Computed values

CrWN2 [Cm, monoclinic], substitutional titanium on the tungsten site (Ti_W), 1 in 8 / HSE06 / electronic density of states near the Fermi level (within about 0.4 eV): 0.179 states/eV per atom / spin polarization around the Fermi energy: 4.39 % / total spin moment per cell: 1.637 Bohr magnetons / largest local magnetic moment (spin contribution): 2.974 Bohr magnetons
Zr2FePtAs2 [I-42d, tetragonal] / MACE-MPA-0 (machine-learned potential) / atomic volume: 18.1 Å^3/atom
(001) Mg2YGa4 surface [C2/c, monoclinic], 8.7 Å film / GAM / work function: 3.72 eV
Fe2Pt3 [Fdd2], (010) surface, 9.7 Å film / PBEsol (remark: doubtful: the cells may differ in a second way, such as a distortion that only some of them made, so their differences needn't come from the stated change) / magnetization M: 1.45 μB per atom
Y2Sc12Se15S [P-4m2, tetragonal] / LAK / electronic density of states near the Fermi level (within about 0.4 eV): 0.426 states/eV per atom
KTiS2 [R3m] / PBEsol / electronic density of states near the Fermi level (within about 0.4 eV): 0.589 states/eV per atom
(100) LuAg4 surface [I4/m, tetragonal], 9.9 Å film / PBEsol / E_surf: 1.48 J/m^2
(11-20) CdCN2 surface [R-3m, rhombohedral], 15.9 Å film / sX-LDA / theoretical E_gap: 2.87 eV
Sc2TiMnSi2 [P-4m2, tetragonal], substitutional chromium on the manganese site (Cr_Mn), 1 in 4 / r2SCAN (remark: doubtful) / energy of substitution: 0.42 eV
Pd14InSb [P4/mmm, tetragonal], neutral indium antisite on the palladium site (In_Pd) (site 2 of 5), 32-atom cell / PBEsol / electronic density of states near the Fermi level (within about 0.4 eV): 0.933 states/eV per atom
Hf2Ta6Si3Ge [C2, monoclinic] / SevenNet-0 (machine-learned potential) / bulk modulus B_0: 192 GPa
chalcopyrite AgGaSe2, substitutional copper on the gallium site (Cu_Ga), 1 in 8 / PBEsol (remark: doubtful) / total spin moment per cell: 0.495 Bohr magnetons / largest local magnetic moment (spin contribution): 0.054 Bohr magnetons
Ga3AlN4 [Pmm2], Si substituting for N (next to 1 Al and 3 Ga), 1 in 16 / r2SCAN / theoretical widest DOS gap near the Fermi level E_F: 0.480 eV / theoretical occupied-unoccupied gap: 0.327 eV [measured: Ga3AlN4 (alloy, P63mc): band gap = 3.95 eV (film, 106 nm, 300 K, spectroscopic ellipsometry)]
(11-20) Mg2PtSn surface [P63/mmc, hexagonal], 11.5 Å film / rMS-RPBEl (remark: doubtful: it includes the strain energy of another functional's geometry) / E_surf: 0.85 J/m^2
SnGeTe3 [P-31m, trigonal], neutral tellurium antisite on the tin site (Te_Sn), 30-atom cell / optB86b-vdW / electronic density of states near the Fermi level (within about 0.4 eV): 0.308 states/eV per atom
La3Zn2Ga [P4/mmm, tetragonal], substitutional lithium on the zinc site (Li_Zn), 1 in 8 / r2SCAN (remark: doubtful) / energy of substitution: 0.62 eV
Pd3Te4 [Fd-3m, cubic] / PBEsol / electronic density of states near the Fermi level (within about 0.4 eV): 0.561 states/eV per atom
(10-10) PtAu surface [P63/mmc, hexagonal], 14.5 Å film / PET-OMAD-S (machine-learned potential) / E_surf: 1.17 J/m^2
(0001) Cu2Sn3 surface [R-3c, rhombohedral], 7.9 Å film / r2SCAN / E_surf: 0.98 J/m^2
(100) Ag3Cu surface [P4/nmm, tetragonal], 8.5 Å film / r2SCAN (remark: doubtful) / electronic density of states near the Fermi level (within about 0.2 eV): 0.347 states/eV per atom
SnHg3Se4 [I-42m], (100) surface, 12.5 Å film / r2SCAN / ionisation energy: 5.02 eV
RbAmCO5 [P63/mmc, hexagonal], substitutional hafnium on the americium site (Hf_Am), 1 in 6 / r2SCAN / total spin moment per cell: 19 Bohr magnetons / largest local magnetic moment (spin contribution): 3.395 Bohr magnetons
Pb3SnSe3Te [P4mm, tetragonal] / PBEsol / enthalpy of formation: -0.47 eV per atom
(110) Sc3RuAg2 surface [P4/mmm, tetragonal], 9.2 Å film / TASK / work function: 3.27 eV